Calculated properties

According to r2SCAN+rVV10, GaZn<sub>2</sub>NaSe<sub>4</sub> [I-42m] has a density of 4.61 g/cm³, an energy above competing phases of 54 meV/atom and a cohesive energy of 3.16 eV/atom. According to DFT-HSE06, Be<sub>3</sub>ZnSe<sub>4</sub> [P-43m] has a computed least direct gap of 3.56 eV, a density of 4.58 g/cm³ and an energy above competing phases of 31 meV/atom. According to r2SCAN, against HSE06's band edges, a H interstitial defect in orthorhombic Zr<sub>3</sub>N<sub>4</sub> has a defect's donor level, below the conduction-band bottom of 0.19 eV, a defect's deepest level, from the nearer band edge of 0.19 eV, a defect's acceptor level, above the valence-band top of 1.80 eV and a formation energy of interstitial H⁺ at the valence-band top of -0.32 eV. According to DFT-HSE06, layered perovskite Ta<sub>2</sub>SrLi<sub>2</sub>O<sub>7</sub> [I4/mmm] has a computed band gap of 3.69 eV. Experiment gives Ta2SrLi2O7 (I4/mmm) a band gap of 3.9 eV (powder, diffuse reflectance).